compound & symmetry & experiment & theory & cell volume per atom [A^3/atom] \\
\hline
Sr₁₁Os₄O₂₄ & C2/c & volume 14.42 Å³/atom (diffraction) & r²SCAN & 14.1 \\